With evGW0@r²SCAN, we obtain for Rb2HfI6 in R-3 a calculated minimum direct energy gap of 4.402 eV.
With DFT (r2SCAN), we obtain for Pb₃HgSn₂Te₆ in Amm2 (remark: without LO-TO splitting) a highest-frequency Γ mode without LO–TO splitting of 103 cm⁻¹.
Calculations on Na₄SeS₃ in P3m1 with hybrid DFT (HSE06) yield a highest phonon frequency at q = 0 for the cell used in the calculation of 467.8 cm⁻¹ and a formation energy referenced to the P63/mmc phases of NaSe and NaS of 6.766 meV per atom.
Calculations on rock-salt TaC in Fm-3m (-0.5% biaxial strain in the (110) plane) with AM05 (remark: without LO-TO splitting) yield a highest-frequency Γ mode without LO–TO splitting of 589 cm⁻¹.
With r²SCAN+rVV10, we obtain for calcium metaborate in Cccm a mean atomic volume of 9.5 Å^3/atom. In the lab, CaB2O4 (Pccn) shows a volume of 10.35 Å³/atom (diffraction).
Calculations on Sr₄SnTe₅ in R3̄m with MACE-MPA-0 (machine-learned potential) yield a mean atomic volume of 37.1 Å^3/atom.
Calculations on CdZnS₂ in Pmn2₁ with hybrid DFT (HSE06) yield a calculated minimum direct energy gap of 2.509 eV.
Calculations on Hf₂Ti₂O in P3̄m1 (fixed Hf₂Zr₂O cell) with hybrid DFT (HSE06) (remark: without LO-TO splitting) yield a highest-frequency Γ mode without LO–TO splitting of 362 cm⁻¹.
With DFT (r2SCAN), we obtain for Zr2VMn in R-3m (on the lattice of Zr2VW) a D(E) averaged from about 0.4 eV below to about 0.4 eV above EF of 1.167 states/eV per atom, a spin polarization around the Fermi energy of -22.73 % and a largest single-site spin moment (m_max) of 3.904 μ_B.
With DFT (r2SCAN), we obtain for Rb3KS2 in P-4m2 a mean atomic volume of 37.9 Å^3/atom.
With DFT-PBEsol, we obtain for pyrite-type GeN₂ a Poisson's ratio (Voigt–Reuss–Hill average) of 0.155, a polycrystalline longitudinal sound velocity of 9.327 km/s, a shear sound speed (polycrystalline) of 5.958 km/s and a Debye temperature ΘD from the average sound velocity of 952.8 K.
With M05, we obtain for NaAcSbH in P6̄m2 a calculated bandgap of 1.46 eV.
With DFT (r2SCAN), we obtain for Hf3Te2Se in R32 a volumetric mass density of 10.88 g cm⁻³, an average nearest-neighbor distance ⟨dNN⟩ of 2.823 Å, a unit-cell edge length a of 6.370 Å, a c of 11.33 Å and a mean distance d_avg of the 6 nearest atoms from the Hf site of 2.843 Å.
Calculations on CaInBr₃ in Cmcm with DFT (r2SCAN) yield a min. optical phonon freq. at Γ (imag. as negative) of 17.93 cm⁻¹, a direction-averaged optical dielectric constant of 3.916 and a long-wavelength index of refraction (isotropic average) of 1.979.
Calculations on Sb₃AlN₃P in P3m1 with HISS+SOC yield a D(E) averaged from about 0.2 eV below to about 0.2 eV above EF of 0.053 states/eV per atom.
Calculations on MgPtCuIn in F4̄3m with PBEsol+SOC yield a min. optical phonon freq. at Γ (imag. as negative) of 87.37 cm⁻¹.